Nb4CoIr3 (I4/mmm) by HSE12s → computed band gap 0.00 eV
trigonal Pb5SnS5Te (P3m1), under biaxial strain of -1% in the (11-20) plane by rMS-RPBEl (remark: doubtful: the gap is so narrow that the bands may be crossed or inverted) → computed band gap 0.03 eV
zinc-blende GaN (F-43m) by HSE → computed band gap 2.99 eV [measured: band gap = 3.3 eV (zincblende, 0 K, direct)]
rhombohedral MgCd2WO6 (R3), under an applied pressure of 2.5 GPa by HSE → computed band gap 4.06 eV
orthorhombic VMnAl2 (Imm2) by HSE → computed band gap 0.50 eV
ScZrN (P3m1) by GGA-PBEsol → computed band gap 0.00 eV
tetragonal ZrNbCN (P4/mmm) by PBEsol+DMFT → computed band gap 0.00 eV
rhombohedral LaAlO3, (0001) biaxial strain, ε∥ = -4.5%, ε⊥ = 0 by r2SCAN+D3(BJ)-ATM → computed band gap 4.03 eV [measured: unstrained LaAlO3 (R-3c): band gap = 5.6 eV (single crystal, optical measurement)]
orthorhombic AlPt (Pmma) by HSE → computed band gap 0.00 eV [measured: AlPt (cubic chiral B20 (FeSi type), P213): band gap = 0 eV (metallic, no gap)]
orthorhombic Rh2Ni2MgIn3 (Fmmm) by HSE → computed band gap 0.00 eV
BiSbSe3 (P2/m) by M06-SX → computed band gap 0.73 eV
rhombohedral Pb3Sn2SeTe4 (R-3m), under biaxial strain of +1.6% in the (11-20) plane by HSE → computed band gap 0.56 eV
half-Heusler NbRuSb (F-43m), -3.6% biaxial strain in the (001) plane, other dimensions held by HSE → computed band gap 0.87 eV
monoclinic In2AlGaAs2Sb2 (Pm), under biaxial strain of +1.5% in the (001) plane by r²SCAN → computed band gap 0.15 eV
trigonal NbTaAl10 (P312) by r²SCAN → computed band gap 0.00 eV
zinc-blende CdSe (F-43m), under biaxial strain of -1% in the (110) plane by GGA-PBEsol → computed band gap 0.46 eV [measured: unstrained CdSe (sphalerite, F-43m): band gap = 1.7 eV (300 K, direct)]
cubic Cd2C (Fm-3m) by HISS → computed band gap 0.00 eV
FePd3 (R-3m) by HISS → computed band gap 0.00 eV [measured: FePd3 (Pm-3m): band gap = 0 eV (a metal, no gap)]
rhombohedral Se (R-3) by HSE06+D3(BJ) → computed band gap 2.05 eV [measured: band gap = 1.9 eV (rhombohedral (Se6 rings))]
1T-SiTe2, uniaxial strain ∥ [11-20]: -1% by r²SCAN → computed band gap 0.00 eV
rhombohedral CaCrF6 (R-3) by r²SCAN → computed band gap 0.72 eV
cubic PtN2 (Pa-3), under biaxial strain of +2.4% in the (001) plane by HSE → computed band gap 1.85 eV
orthorhombic Mg2SnO4 (Cmc2_1), under an applied pressure of 5 GPa by GGA-PBEsol → computed band gap 2.79 eV
monoclinic SrCa5O6 (C2/m), under biaxial strain of -1.5% in the (001) plane by QSGW → computed band gap 7.21 eV
monoclinic Sr2AlTaO6 (C2/m) by HSE → computed band gap 5.19 eV
monoclinic Sn2Nb2O7 (C2/m) by evGW0@r2SCAN → computed band gap 3.25 eV [measured: Sn2Nb2O7 (pyrochlore, cubic, Fd-3m): band gap = 2.22 eV (powder, UV-vis diffuse reflectance)]
orthorhombic LaRu2RhB2 (Cmmm), at the lattice parameters of YRu2RhB2 by HSE → computed band gap 0.00 eV
tetragonal Hg2Zn2Se3Te (P-4m2) by HSE → computed band gap 0.55 eV
In3AlAs4 (Pmm2) by LMBJ → computed band gap 0.97 eV
monoclinic Fe3Co2Ni (P2/m) by SCAN+rVV10 → computed band gap 0.00 eV
cubic BNbO4 (F-43m) by DSH → computed band gap 8.56 eV
monoclinic YScIn2N4 (P2/m) by HSE → computed band gap 2.84 eV